Calculated properties

When cubic NaPbCoH$_6$ (F$\bar{4}$3m) is calculated with SCAN, the average volume per atom is 10 Å³/atom.
We ran HSE on orthorhombic Hf$_3$InP (Cmcm) (uniaxially strained by +2.4% along [010], zero transverse strain) and found that its calculated E$_{gap}$ is 0.0 eV.
When Heusler LuNi2Sn (Fm-3m) (on the lattice of UNi2Sn) is calculated with LDA, the bulk modulus B$_0$ is 120 GPa.
We ran LDA on trigonal CaZrSeO$_6$ (P312) and found that its calculated minimum vertical band gap is 2.018 eV.
We ran SevenNet-l3i5 (machine-learned potential) on tetragonal Ba$_2$BiVN$_4$ (P4mm) and found that its average volume per atom is 18 Å³/atom.
We ran r²SCAN on wolframite InTaO$_4$ and found that its average volume per atom is 12 Å³/atom. Experimentally, it has a volume of 11.98 Å³/atom (diffraction).
We ran SCAN on NbVF6 (Fm-3m) (remark: not the ground state) and found that its average DOS within approximately ±0.2 eV of the Fermi level is 0.853 states/eV per atom, its spin polarisation near the Fermi level is -98.71 % and its largest on-site spin moment is 2.498 μB.
We ran PET-OMAD-S (machine-learned potential) on orthorhombic HfSnO$_4$ (Pmn2$_1$) (+3% strain applied along the [001] axis) and found that its strain energy per atom is 4.192 meV/atom and its uniaxial stress σ (positive in tension) is 3.959 GPa.
We ran PET-OMat-S (machine-learned potential) on orthorhombic Nb$_3$C (Cmcm) (remark: without LO-TO splitting) and found that its ω$_{max}$(Γ) is 442 cm-1.
We ran PET-OMat-S (machine-learned potential) on Co4ZnAl3 (P4/mmm) and found that its C$_{44}$ is 135.9 GPa, its isotropic Poisson ratio (VRH) is 0.248, its longitudinal acoustic velocity (polycrystalline average) is 6.759 km/s, its transverse sound velocity v$_t$ of the polycrystalline aggregate is 3.914 km/s and its Debye temperature (elastic) is 570.5 K.
We ran GGA-PBEsol on tetragonal Rb$_2$TeO$_4$ (I4/mmm) and found that its lattice parameter a is 4.025 Å, its lattice constant c is 13.96 Å, its theoretical density is 5.327 g/cm³ and its average nearest-neighbor distance is 2.195 Å.
When Ca2HFBr2 (P-4m2) is calculated with PET-MAD-S 1.6 (machine-learned potential) (remark: doubtful: it relaxed to a cell whose proportions differ from the given one's by over 8%), the average volume per atom is 20 Å³/atom.
When monoclinic CsAg$_2$AuS$_2$ (C2/c) is calculated with GGA-PBEsol (remark: doubtful), the conduction-band effective mass is 0.43 mₑ.
When hexagonal U$_2$Co$_3$Si (P6$_3$/mmc) (ε$_{biax}$ = +2.4% in the (0001) plane) is calculated with LDA, the average DOS within approximately ±0.4 eV of the Fermi level is 1.694 states/eV per atom and the largest on-site spin moment is 0.001 μB.
When monoclinic CoNi$_2$Cu$_3$Al$_6$ (Pm) (ε$_{biax}$ = +4.5% in the (001) plane) is calculated with GGA-PBEsol, the average DOS within approximately ±0.4 eV of the Fermi level is 0.356 states/eV per atom, the largest on-site spin moment is 0.000 μB, the strain energy per atom is 32.29 meV/atom and the average in-plane stress (tensile positive) is 9.132 GPa.
When monoclinic Pb$_2$MgSn$_3$S$_6$ (C2/m) is calculated with GGA-PBEsol, the average volume per atom is 24 Å³/atom.